AlB2-type ZrB2, neutral zirconium monovacancy, 24-atom cell
functional: SCAN
DOS near E_F (about ±0.4 eV): 0.171 states/eV per atom

TiSeS (P-3m1, No. 164), neutral titanium monovacancy (next to 6 Se), 24-atom cell
functional: PBE+D3(BJ)
DOS near E_F (about ±0.4 eV): 0.461 states/eV per atom

CoNiSi4 (P4/mmm, No. 123), neutral cobalt monovacancy, 24-atom cell
functional: DFT (PBE)
DOS near E_F (about ±0.4 eV): 0.266 states/eV per atom

TaMoS4 (P-6m2, No. 187), antimony substituting for tantalum, 8.33% Sb
functional: PBE+D3(BJ)
DOS near E_F (about ±0.4 eV): 0.251 states/eV per atom

CsTlI2Br (P4/mmm)
functional: DFT (PBE)
DOS near E_F (about ±0.4 eV): 0.235 states/eV per atom

Ge2Sn3 (C2/m), Bi substituting for Ge (site 1 of 2), 1 in 12
functional: RPBE
DOS near E_F (about ±0.4 eV): 0.203 states/eV per atom

MnFe2Co (P4mm)
functional: DFT (PBEsol)
DOS near E_F (about ±0.4 eV): 0.970 states/eV per atom
spin polarization ratio near the Fermi energy: 33.02 %
maximum local spin moment: 2.538 μB

ordered PtGe0.25Si0.75 (Pmc2_1, No. 26)
functional: DFT (PBE)
DOS near E_F (about ±0.4 eV): 0.251 states/eV per atom

ScLiSn (F-43m, No. 216)
functional: SCAN
DOS near E_F (about ±0.4 eV): 0.188 states/eV per atom

ordered GaAs0.5Sb0.5 (P3m1, No. 156), sulfur substituting for arsenic, 25% S
functional: r2SCAN meta-GGA
DOS near E_F (about ±0.4 eV): 0.192 states/eV per atom

W2C (P-31m), neutral W interstitial, 27-atom cell
functional: DFT-LDA
DOS near E_F (about ±0.4 eV): 0.471 states/eV per atom

CuAl3 (C2/m, No. 12), neutral copper monovacancy, 48-atom cell
functional: DFT (PBEsol)
DOS near E_F (about ±0.4 eV): 0.346 states/eV per atom

NiPdPt4Ge3 (Pm, No. 6)
functional: AM05
DOS near E_F (about ±0.4 eV): 0.288 states/eV per atom

KInSn (F-43m, No. 216), neutral tin-on-indium antisite, 24-atom cell
functional: optB88-vdW
DOS near E_F (about ±0.4 eV): 0.192 states/eV per atom

Hf4Ti3IrSi8 (Pm, No. 6)
functional: r²SCAN+rVV10
DOS near E_F (about ±0.4 eV): 0.415 states/eV per atom

β-brass (CuZn) (Pm-3m), Li substituting for Zn, 25% Li
functional: r2SCAN meta-GGA
DOS near E_F (about ±0.4 eV): 0.256 states/eV per atom

Cr3Si-type Mo3Al, neutral molybdenum monovacancy, 32-atom cell
functional: DFT (PBEsol)
DOS near E_F (about ±0.4 eV): 0.551 states/eV per atom

stannite Cu2MnSnS4 (I-42m, No. 121)
functional: LAK
DOS near E_F (about ±0.4 eV): 0.028 states/eV per atom
spin polarization ratio near the Fermi energy: 1.75 %
maximum local spin moment: 4.379 μB
measured: ordered moment = 4.28 μB (single crystal, for Mn, 2 K, single-crystal neutron diffraction)

Si2Ge (Pm, No. 6)
functional: GFN1-xTB (tight binding)
DOS near E_F (about ±0.4 eV): 0.440 states/eV per atom

Nb4CoSi (P4/mcc, No. 124), aluminum substituting for silicon, 1 in 4
functional: DFT (PBEsol)
DOS near E_F (about ±0.4 eV): 0.916 states/eV per atom

ScNi2 (Fd-3m, No. 227), silver substituting for nickel, 1 in 16
functional: DFT (PBE)
DOS near E_F (about ±0.4 eV): 0.819 states/eV per atom

TaMoS3Se (P3m1, No. 156), neutral sulfur monovacancy (site 3 of 3), 24-atom cell
functional: r²SCAN+rVV10
DOS near E_F (about ±0.4 eV): 0.217 states/eV per atom

SnSi4C3Ge2 (Cm, No. 8)
functional: DFT (PBEsol)
DOS near E_F (about ±0.4 eV): 0.133 states/eV per atom

SnGe5Si2 (P3m1), As substituting for Sn, 1 in 4
functional: rSCAN
DOS near E_F (about ±0.4 eV): 0.154 states/eV per atom

NbSi3C4 (P3m1, No. 156), aluminum substituting for silicon (site 2 of 3), 1 in 12
functional: r2SCAN meta-GGA
remark: doubtful: the average over energy may be far from the value at the Fermi level itself, and can even change the other way
DOS near E_F (about ±0.4 eV): 0.225 states/eV per atom

TaNbS3Se (P3m1)
functional: DFT-LDA
remark: doubtful
DOS near E_F (about ±0.4 eV): 0.661 states/eV per atom

thiospinel CuTi2S4 (Fd-3m, No. 227), chlorine substituting for sulfur, 6.25% Cl
functional: vdW-DF
remark: doubtful
DOS near E_F (about ±0.4 eV): 0.588 states/eV per atom

Hf5C3N2 (C2/m, No. 12), sulfur substituting for carbon (site 1 of 2), 1 in 9
functional: DFT (PBEsol)
DOS near E_F (about ±0.4 eV): 0.226 states/eV per atom

NbCo2 (I4_1/amd, No. 141)
functional: r2SCAN meta-GGA
DOS near E_F (about ±0.4 eV): 1.480 states/eV per atom

CV2 (P-3m1, No. 164), neutral oxygen at an interstitial site, 27-atom cell
functional: r2SCAN meta-GGA
DOS near E_F (about ±0.4 eV): 0.507 states/eV per atom

Co2HfSi2 (I4/mmm, No. 139), ruthenium substituting for cobalt, 1 in 10
functional: DFT (PBEsol)
DOS near E_F (about ±0.4 eV): 0.531 states/eV per atom

MoPI (P6_3mc, No. 186), sulfur substituting for iodine, 1 in 8
functional: rev-vdW-DF2
DOS near E_F (about ±0.4 eV): 0.263 states/eV per atom